At the rVV10 level, a neutral Ga vacancy (site 3 of 3) in TlGa3Ge4Te4 [P1] (24-atom cell) shows a mean outward shift of the defect site's first shell of neighbours of -0.279 Å and a largest shift of a host atom of 1.293 Å.
According to AM05, the C4 Si3 Ti1(11$\bar{2}$0) surface [P3m1, trigonal] (thickness t = 7.8 Å) has an electron affinity of 3.7 eV.
According to r2SCAN meta-GGA, Cu1 In1 Y2 [P4/mmm, tetragonal] has a lattice constant a of 5.118 Å and a lattice constant c of 3.686 Å.
According to DFT (PBEsol), O5 P1 Ta1 [P4/nmm, tetragonal] has a volume of 12 Å³/atom. Experimentally, O5 P1 Ta1 (P21/c) has a volume of 14.08 Å³/atom (diffraction).
According to PW91, the rock-salt zirconium mononitride(001) surface [Fm$\bar{3}$m, cubic] (thickness t = 9.1 Å) has a density of states within about 0.2 eV of the Fermi level of 0.422 states/eV per atom.
At the DFT (PBE) level, the Hf1 O8 Ti1 W2(010) surface [Cmmm, orthorhombic] (thickness t = 3.4 Å) (remark: doubtful: it includes the strain energy of another functional's geometry) shows a surface energy of 1.2 J/m2.
At the DFT (PBEsol) level, the (10-10) surface of Nb2CN [P-3m1] (10.4 Å film) shows a theoretical band gap of 0.0 eV.
According to DFT (PBEsol), Hf2 O8 Ti1 Zr1 [P2, monoclinic] has a lattice constant a of 5.550 Å, a lattice constant b of 5.556 Å and a lattice constant c of 5.856 Å.
At the DFT (PBEsol) level, titanium orthosilicate (TiSiO$_4$) [Pmc2$_1$, orthorhombic] shows a bulk modulus of 15 GPa.
According to MACE-MPA-0 (machine-learned potential), the point defect P$_\text{S}$ (next to 4 Cd) in Cd3 Hg2 S3 Se2 [R3m, rhombohedral] (1-in-12 replacement) has a substitution energy of 1.4 eV.
According to vdW-DF-cx, a substitutional vanadium impurity at the Ta site in Ir1 O4 Ta1 [Pmn2$_1$, orthorhombic] (1-in-4 replacement) has a substitution energy of 0.3 eV.
At the DFT-LDA level, Cu5 Mg3 [C222, orthorhombic] shows a density of states within about 0.4 eV of the Fermi level of 0.296 states/eV per atom.
At the SevenNet-0 (machine-learned potential) level, Ni3 Pd1 [Pmmm, orthorhombic] shows an energy of formation of 0.1 eV/atom.
According to DFT-LDA, the rutile-type zirconium oxide(001) surface (thickness t = 8.1 Å) has an electron affinity of 2.5 eV. As measured, ZrO2 (phase not stated) has an electron affinity of 2.5 eV.
According to DFT (PBEsol), a neutral Si vacancy (site 5 of 5) in Ge3Si5 [Pmm2] (32-atom cell, Ge-rich) has a defect formation energy of 3.3 eV.
At the PBE+D3(BJ) level, the C1 Ge1 Si2(10$\bar{1}$0) surface [P6$_3$mc, hexagonal] (thickness t = 11.8 Å) (remark: doubtful: it includes the strain energy of another functional's geometry) shows a surface energy of 0.5 J/m2.